DFT results

With DFT (PBE), we obtain for the (001) surface plane of SnInAu in C2/m (film thickness 17.4 Å) a work function Φ of 4.03 eV. With PBEsol+D3(BJ)+U, we obtain for Mg3ZnO4 in Pm-3m a theoretical largest eigenvalue gap in the neighborhood of the Fermi level of 2.824 eV and a theoretical HOMO-LUMO energy gap ΔEHL of 2.824 eV. Calculations on NiHfSi2 in Pmn21 with r2SCAN meta-GGA (remark: doubtful: it includes the strain energy of another functional's geometry) yield a formation energy of -0.56 eV per atom. With SevenNet-0 (machine-learned potential), we obtain for L12 PdCo3 a volume of 12.1 Å³/atom. Calculations on a freestanding sheet of ordered NiS0.5Se0.5 in P4mm (3L) with rev-vdW-DF2 (remark: doubtful) yield a work function Φ of 4.76 eV. Calculations on a (010) film of NaO2 (about 8 Å thick, with C for the outermost O) with DFT (PBEsol) yield an average nearest-neighbor distance ⟨dNN⟩ of 1.579 Å, a thickness between the outermost atoms of 6.580 Å and a nearest-neighbour distance from a substitution site to the rest of the slab of 1.182 Å. With DFT (PBE), we obtain for the (10-10) surface plane of Hf3As2S3 in P-62m (film thickness 12.4 Å) a surface energy per unit area of 1.29 J/m^2. Calculations on CoCuSi2 in Pmn21 with DFT (PBEsol) yield a density of electronic states g(E) within roughly 0.2 eV on either side of the Fermi level of 0.335 states/eV per atom. Calculations on substitutional Sn on the Sb site in ordered AlSb0.25P0.75 in P-43m (1 in every 4 substituted) with DFT (PBE) yield a theoretical largest eigenvalue gap in the neighborhood of the Fermi level of 0.208 eV and a theoretical HOMO-LUMO energy gap ΔEHL of 0.000 eV. With DFT (PBEsol), we obtain for a (11-20) film of NiAs (about 7 Å thick, with Mn for the outermost Ni) a work function Φ of 4.78 eV. With DFT (PBEsol), we obtain for WC-type niobium(III) nitride a volume of 10.6 Å³/atom. In the lab, it shows a volume of 10.44 Å³/atom (diffraction). Calculations on tetragonal scheelite bismuth vanadium tetraoxide with DFT (PBE) yield a lattice parameter a of 5.168 Å, a c-axis length of 11.76 Å, a calculated density of 6.849 g cm⁻³, an average nearest-neighbor distance ⟨dNN⟩ of 1.859 Å and a minimum interatomic distance of 1.741 Å. Measurements on it find a = 5.147, c = 11.722 Å (tetragonal scheelite type). Measurements on BiVO4 (pucherite, Pbcn) find a density of 6.57 g/cm³. With rev-vdW-DF2, we obtain for ordered W0.5Mo0.5SeTe in P3m1 a lattice parameter a of 3.418 Å and a c-axis length of 13.59 Å. Calculations on a sheet of ZnSnS2 in R3m (2 layers) with rev-vdW-DF2 (remark: doubtful) yield an IP of 5.84 eV. Calculations on the (010) surface plane of MoW2 in Fmmm (film thickness 4.5 Å) with DFT (PBEsol) yield a density of electronic states g(E) within roughly 0.2 eV on either side of the Fermi level of 0.971 states/eV per atom. With SevenNet-0 (machine-learned potential), we obtain for the (11-20) surface plane of ordered Sc0.5Al0.5N in P3m1 (film thickness 6.7 Å) a surface energy per unit area of 1.24 J/m^2.